Calculated properties

When hexagonal CdZn2O3 (space group P63mc) (uniaxially strained by +1.6% along [0001]) is calculated with PBEsol (remark: without LO-TO splitting), the highest zone-center phonon frequency is 557 cm-1.
We ran SevenNet-0 (machine-learned potential) on Ca2RhVO6 (space group P4/mmm) (remark: without LO-TO splitting) and found that its highest zone-center phonon frequency is 796 cm-1.
We ran PBEsol on tetragonal Au4BN2Cl (space group P4/mmm) (remark: without LO-TO splitting) and found that its highest zone-center phonon frequency is 1376 cm-1.
We ran PBEsol on K2NiF4-type Sr2ZrO4 (remark: without LO-TO splitting) and found that its highest zone-center phonon frequency is 599 cm-1.
Measurements on ZrO2 (monoclinic, P21/c) find a highest zone-centre phonon of 753 cm⁻¹ (powder, Raman spectroscopy). We ran PBEsol on cubic ZrO2 (space group Fm-3m) (remark: without LO-TO splitting) and found that its highest zone-center phonon frequency is 566 cm-1.
We ran r²SCAN on a two-dimensional crystal of Bi2Te2S (+3.6% uniaxial strain along the shortest lattice vector) (remark: without LO-TO splitting) and found that its highest zone-center phonon frequency is 223 cm-1.
When monoclinic Ag3Cu3Al2 (space group Pm) is calculated with PET-OMAD-S (machine-learned potential) (remark: without LO-TO splitting), the highest zone-center phonon frequency is 268 cm-1.
We ran PBEsol on tetragonal ordered Hf0.5Ti0.5N (space group P4/mmm) (+3% biaxial strain parallel to (001), zero out-of-plane strain) (remark: without LO-TO splitting) and found that its highest zone-center phonon frequency is 561 cm-1.